DFT results

Formula	Symmetry	System	Theory	Remark	Result	observed
Bi2 Mn1 Te4	-	two-dimensional crystal	PBE	-	largest single-site spin moment (m_max) 4.064 Bohr magnetons	-
dolomite CaMgC2O6	R-3	-3.6% biaxial strain in the (0001) plane, other dimensions held	PBEsol	without LO-TO splitting	top zone-centre optical mode 1490 cm-1	unstrained CaMgC2O6 (R-3): highest zone-centre phonon 1441 cm⁻¹ (295 K, Raman)